compound, symmetry, system, functional, remark, result, experimental value
tetragonal Au3Bi, I4/mmm, -, PET-MAD-S 1.6 (machine-learned potential), -, volume 20.4 Å³ per atom, -
orthorhombic La4PtO8, Cmmm, -, hybrid DFT (HSE06), doubtful, hole mass (harmonic mean over directions) 4.827 m_e, -
orthorhombic Sc2Sn3, Immm, -, PET-MAD-S 1.6 (machine-learned potential), -, lowest optical phonon at the zone centre (negative if imaginary) 38.17 cm⁻¹, -
orthorhombic GaB2P3, Imm2, -, DFT (r2SCAN), -, electron effective mass 0.32 electron masses, -
monoclinic sulphur dioxide (SO2), P21, -, rev-vdW-DF2, -, volume 17.7 Å³ per atom, "SO2 (Aea2): volume = 18.45 Å³/atom (143 K, diffraction)"
monoclinic Ga2B3N5, Cm, +1.5% biaxial strain in the (010) plane, hybrid DFT (HSE06), -, "calculated smallest direct gap 4.951 eV; energy relative to the unstrained cell 7.439 meV/atom; mean in-plane stress, positive in tension 10.53 GPa", -
Ti3MoAl2, P-3m1, -, DFT (PBEsol), -, volume 15.6 Å³ per atom, -
monoclinic Ti2NbMoSe8, Cm, +1% biaxial strain in the (100) plane, r2SCAN+rVV10, -, density of states within about 0.4 eV of the Fermi level 0.396 states/eV per atom; spin polarisation near the Fermi level 7.20 %; largest spin moment on one atom 0.942 μB, -
cubic Nb4CuTe8, F-43m, -, DFT (r2SCAN), -, Poisson's ratio (Hill average) 0.325; longitudinal speed of sound in a polycrystal 3.684 km/s; transverse speed of sound in a polycrystal 1.874 km/s; elastic Debye temperature 209.4 K, -
monoclinic Al4InGaP4As2, Cm, +4.5% uniaxial strain along [001], HLE17, -, electron effective mass 0.15 electron masses, -
rhombohedral Ca3In4O9, R32, -, SevenNet-l3i5 (machine-learned potential), -, bulk modulus 122 GPa, -
FeSi, Pm-3m, +0.5% biaxial strain in the (111) plane, PBEsol+DMFT, -, largest lasting moment of a d shell in the paramagnet 0.100 μB; largest instantaneous moment of a d shell 1.554 μB; mass enhancement of the quasiparticles 1.291, -
monoclinic oxygen (O), C2/m, at 1.5 GPa, DFT (r2SCAN), doubtful, electron effective mass 1.24 electron masses, -
cubic BaSrPbRuO6, F-43m, -, HSE12s, not the ground state, calculated band gap 0.00 eV, -
rhombohedral CdCo3O4, R-3m, -, DFT (PBEsol), -, volume 10.1 Å³ per atom, -
cubic Cs2InCrI6, Fm-3m, -, r2SCAN50, not the ground state, volume 43.3 Å³ per atom, -
C26H12F2N2O4, P21/c, at 1 GPa, rVV10, -, volume 9.4 Å³ per atom, "C26H12F2N2O4 (P21/c) at ambient pressure: volume = 10.64 Å³/atom (295 K, diffraction)"
cubic FeCo2Ga, Fm-3m, -, DFT (PBEsol), -, magnetic moment 1.25 μB per atom, saturation moment per atom = 1.29 μB
orthorhombic Pt3RuNi4, Pmm2, -, DFT (PBEsol), -, longitudinal speed of sound in a polycrystal 5.095 km/s; transverse speed of sound in a polycrystal 2.560 km/s; elastic Debye temperature 366.7 K, -
Ta3FeCo7Sn, R3m, at 3 GPa, DFT (PBEsol), -, magnetic moment 0.35 μB per atom, -
anatase-type zirconium dioxide, -, -, DFT (r2SCAN), -, energy relative to the Pbcn structure 6.59 meV/atom, -
tetragonal MgGa2, I4/mmm, -, SCAN, doubtful: it includes the strain energy of another functional's geometry, formation energy -0.07 eV per atom, MgGa2 (phase not stated): formation enthalpy = -34.2 kJ/mol (referred to solid Mg and solid Ga)
hexagonal ScTiNi4Al2, P-6m2, -, hybrid DFT (HSE06), -, formation energy -0.59 eV per atom, -
TaRh5, Cmmm, -0.5% biaxial strain in the (010) plane, PBEsol+DMFT, -, calculated band gap 0.00 eV, -